formula	space group	case	experiment	functional	remark	result
SnGeS4	I-4	+1.5% biaxial strain in the (100) plane	-	HSE06	-	c-axis lattice parameter 9.533 Å; mass per unit volume 3.185 g/cm^3; mean nearest-neighbour (NN) spacing 2.255 Å; minimum first-shell distance around S 2.221 Å; longest S bond length in the first coordination shell 2.417 Å
LaGa2Cu3O6	C2/m, no. 12	-	-	PBEsol	doubtful: it relaxed to a cell whose proportions differ from the given one's by over 8%	m_h* (harmonic average over directions) 2.223 m_0; G_VRH 44.22 GPa; Young's modulus (Voigt–Reuss–Hill average) 119.7 GPa; Γ-point frequency of the computational cell's topmost phonon branch 706.4 cm⁻¹; energy of mixing ΔE_mix (reference states: LaCuO2 and GaCuO2, both in space group R-3m) 86.73 meV/atom; ν_H 0.354
Al5P4As	I-4m2, no. 119	pressure: 1 GPa	-	HSE06	-	calculated E_g (direct) 2.334 eV
InAl2NAs2	P3m1, no. 156	ε_biax = +3% in the (0001) plane	-	LDA	-	calculated energy band gap 0.00 eV
ScCdGa	P-6m2, no. 187	-	-	HSE06	-	calculated energy band gap 0.00 eV
BaAgBi	P63/mmc, no. 194	-	a = 4.949, c = 9.132 Å (powder XRD)	r²SCAN	-	mass per unit volume 7.503 g/cm^3; mean nearest-neighbour (NN) spacing 3.154 Å; lattice parameter along the a axis 4.983 Å; c-axis lattice parameter 9.347 Å; average distance from the Ba site to its 14 nearest neighbors 3.845 Å
SnGe12Si3	P3m1, no. 156	ε_biax = -1.5% in the (0001) plane	-	PBEsol	-	calculated energy band gap 0.00 eV
MoV2	I41/amd	-	-	r²SCAN+SOC	-	volume per atom 14.2 Å3/atom
In3AlAsSb3	P3m1	-	-	r²SCAN	-	frequency of the lowest Γ-point optical mode (negative values denote imaginary frequencies) 30.21 cm⁻¹
cubic BaFeO3	Pm-3m	+1.2% biaxial strain in the (111) plane	-	LDA	-	DOS within ~0.2 eV of E_F 0.248 states/eV per atom; spin polarization near E_F -28.94 %; highest spin magnetic moment among all atomic sites 2.690 Bohr magnetons; total energy per atom referenced to zero strain 3.736 meV/atom; mean biaxial stress (tension positive) 4.617 GPa
RuCo2Ga	Fm-3m	-	-	LDA	-	DOS within ~0.2 eV of E_F 1.239 states/eV per atom; mean magnitude of the group velocity on the Fermi surface 1.863 10⁵ m/s; spin polarization near E_F -46.13 %; C11 238.3 GPa; C12 245.2 GPa; C44 122.2 GPa
Ag3VS3Se	R3m, no. 160	-	-	r²SCAN+SOC	-	volume per atom 27.3 Å3/atom
Pt7Cu	Fm-3m, no. 225	-	-	LAK	doubtful: it includes the strain energy of another functional's geometry	formation energy from the elements -0.07 eV atom⁻¹
Zn2PN3	Cmc21	+2% biaxial strain in the (010) plane, other dimensions held	-	B1WC	-	calculated E_g (direct) 4.545 eV
LaSe2	P21/c, no. 14	-	-	r²SCAN	without LO-TO splitting	highest-frequency Γ mode without LO–TO splitting 206 cm⁻¹
BaMgZnGa2	I-4m2, no. 119	-1% axial strain in the [110] direction	-	PBEsol+D3(BJ)	-	DOS within ~0.2 eV of E_F 0.454 states/eV per atom; total energy per atom referenced to zero strain 0.494 meV/atom; uniaxial stress (tension positive) -0.786 GPa
Na3AgF3Br	Pm-3m, no. 221	-	-	PBEsol	-	formation energy from the elements -1.80 eV atom⁻¹
Al5AgS8	F-43m, no. 216	-	Ag0.5Al2.5S4 (alloy, spinel, Fd-3m): density 3.26 g/cm³ (X-ray density)	r²SCAN	-	mass per unit volume 3.199 g/cm^3; mean nearest-neighbour (NN) spacing 2.344 Å; lattice parameter along the a axis 10.12 Å; average distance from the Al site to the atoms in its nearest-neighbour shell 2.420 Å
SbLaO3	R3m	-	-	PBEsol+SOC	-	calculated energy band gap 3.46 eV
CeScSi	I4/mmm, no. 139	ε_biax = -3% in the (001) plane	-	HSE06	-	net magnetic moment μ 0.62 μB per atom
V5Sn	Cmmm	-	-	HSE06	-	DOS within ~0.2 eV of E_F 0.532 states/eV per atom
Nb2Pt	I4/mcm, no. 140	pressure: 12 GPa	-	PBEsol	-	volume per atom 16.5 Å3/atom
2H delafossite YCuO2	-	ε_biax = -0.5% in the (0001) plane	-	r²SCAN+rVV10	-	volume per atom 15.1 Å3/atom
InGa3AlN5	R3m, no. 160	ε_biax = -1.6% in the (0001) plane	-	r²SCAN	-	frequency of the lowest Γ-point optical mode (negative values denote imaginary frequencies) 67.34 cm⁻¹